Calculated properties

When In₄ZnCdO₈ (F-43m, #216) (+1.5% uniaxial deformation along [001]) is calculated with PBEsol, the mean atomic volume is 14 Å³ per atom. We ran HSE06@PBE on GaAlAsSb (P3m1) (-1.6% biaxial strain in the (0001) plane) and found that its calculated bandgap is 0.8 eV. When NaNbO3 (Amm2) is calculated with PBEsol, the static k value is 216. Measurements on NaNbO3 (Pbcm) find a static permittivity of 209 (approximate value). When NiMn₃N (P-4m2, #115) (biaxially strained by -1.2% in the (001) plane) is calculated with PBEsol, the D(E) averaged from about 0.4 eV below to about 0.4 eV above E_F is 0.962 states/eV per atom, the maximum site-projected spin moment is 2.348 μB, the strain energy is 3.853 meV/atom and the average in-plane stress (σ_xx + σ_yy)/2 (tensile > 0) is -4.708 GPa. We ran GFN1-xTB (tight binding) on GeC₁₁ (P-6m2, #187) (remark: without LO-TO splitting) and found that its highest-frequency Γ mode without LO–TO splitting is 2217 cm⁻¹. We ran LDA on Li2BiNbO6 (R-3) (remark: doubtful: it includes the strain energy of another functional's geometry) and found that its enthalpy of formation is -2.2 eV atom⁻¹. When FeNbSb (F-43m, #216) is calculated with PET-OMat-S (machine-learned potential), the bulk modulus B is 145 GPa. We ran PBE on YAlO3 (R32) and found that its mean atomic volume is 12 Å³ per atom. Experimentally, YAlO3 (P63/mmc) has a volume of 12.34 Å³/atom (diffraction). When CuAl2-type NiZr₂ (biaxially strained by -1.6% in the (001) plane) is calculated with PBE, the mean atomic volume is 18 Å³ per atom. When unstrained NiZr2 (I4/mcm) is measured, the volume is 18.32 Å³/atom (diffraction). We ran PBEsol on AlB2-type NbB₂ (P6/mmm, #191) (biaxially strained by -2.4% in the (0001) plane) and found that its mean atomic volume is 9 Å³ per atom. When Cd₃MgTe₄ (P3m1, #156) is calculated with LDA, the mean atomic volume is 33 Å³ per atom. We ran PBE on ZnHg₂Pd (Pmm2, #25) (biaxially strained by -1.5% in the (001) plane) and found that its D(E) averaged from about 0.2 eV below to about 0.2 eV above E_F is 0.348 states/eV per atom.